formula & space group & case & method & remark & mean atomic volume [Å³/atom] & lab value \\
\hline
cubic perovskite PbSnO3 & - & - & PBE+U & - & 14.1 & PbSnO3 (Fd-3m): volume 15.39 Å³/atom (diffraction) \\
orthorhombic HfSnO4 & Cmmm & - & MACE-MPA-0+D3(BJ) (machine-learned potential) & - & 12.5 & - \\
Zr4TiN5 & C2/m & - & PET-OMat-S (machine-learned potential) & - & 11.7 & - \\
GaAlSb2 & P-4m2 & +3% uniaxial strain along [110] & WC & - & 29.2 & - \\
orthorhombic MnPd2Bi & Pmma & - & DFT-PBE & - & 18.0 & - \\
trigonal TaRu2N3 & P-3m1 & at a pressure of 9 GPa & DFT-PBEsol & - & 9.5 & - \\
rock-salt CdTe & Fm-3m & - & DFT-PBEsol & - & 27.3 & CdTe (F-43m): volume 34.01 Å³/atom (diffraction) \\
zinc-blende BeS & F-43m & - & DFT-PBE & - & 14.6 & - \\
AuTe2Cl & Cmcm & - & r²SCAN+D3(BJ) & - & 26.6 & volume 26.16 Å³/atom (diffraction) \\
In3GaAl2Sb6 & Cm & +2.4% uniaxial strain along [100] & DFT-PBEsol & - & 32.2 & - \\
cubic NbN & - & at a pressure of 3 GPa & DFT-PBEsol & - & 10.4 & NbN (Fm-3m) at ambient pressure: volume 10.52 Å³/atom (diffraction) \\
rhombohedral ordered AlP0.6As0.4 & R3m & - & DFT-r2SCAN & - & 21.4 & - \\
trigonal Nb2Si3C3Sn2 & P3m1 & - & rVV10 & - & 15.8 & - \\
hexagonal ReMoO6 & P6/mmm & - & PET-MAD-S 1.6 (machine-learned potential) & - & 14.6 & - \\
tetragonal BaAl2HfO6 & P4/mmm & - & MACE-MPA-0 (machine-learned potential) & - & 10.8 & - \\
VW2N3 & R32 & +1.2% biaxial strain in the (0001) plane & PET-OMat-S (machine-learned potential) & - & 10.0 & - \\
tetragonal ordered Ga0.5Al0.5P & P-4m2 & - & revPBE & - & 21.4 & - \\
MnNi2 & I4/mmm & - & SevenNet-l3i5 (machine-learned potential) & not the ground state & 10.6 & - \\
Ti3Nb3Al2C4 & P-3m1 & +3% biaxial strain in the (10-10) plane & SevenNet-l3i5 (machine-learned potential) & - & 13.8 & - \\
trigonal Cd4BeZnSe2Te4 & P3m1 & - & DFT-PBEsol & - & 29.0 & - \\
W4S7Se & P3m1 & +0.8% uniaxial strain along [1-100] & PBE+D3(BJ) & - & 17.8 & - \\
IrRhPd2 & C2/m & -3% uniaxial strain along [001] & MACE-MPA-0 (machine-learned potential) & - & 14.5 & - \\
In3Te4 & Fd-3m & - & DFT-r2SCAN & - & 34.5 & - \\
RuPdSn8 & I-4c2 & - & rev-vdW-DF2 & - & 23.7 & - \\
Y3NiB4 & Immm & - & DFT-PBE & - & 15.6 & - \\
tetragonal PbSrTi2O6 & P4mm & - & DFT-r2SCAN & - & 12.1 & - \\
hexagonal CdIn2GeO6 & P-6m2 & at a pressure of 10 GPa & DFT-PBEsol & - & 12.2 & - \\
orthorhombic Zn6B2C3O3 & Pmm2 & at a pressure of 6 GPa & PET-OMat-S (machine-learned potential) & - & 11.1 & - \\
ScNbO4 & P-4m2 & at 4 GPa & DFT-PBE & - & 10.6 & - \\
trigonal In5ScN6 & P31m & - & DFT (LDA) & - & 14.9 & - \\
ZnHgS2 & P-4m2 & -0.75% uniaxial strain along [100] & SevenNet-0 (machine-learned potential) & - & 23.4 & - \\
ZnTe & F-43m & +1.2% biaxial strain in the (001) plane & DFT-r2SCAN & - & 28.6 & unstrained ZnTe (F-43m): volume 28.22 Å³/atom (diffraction) \\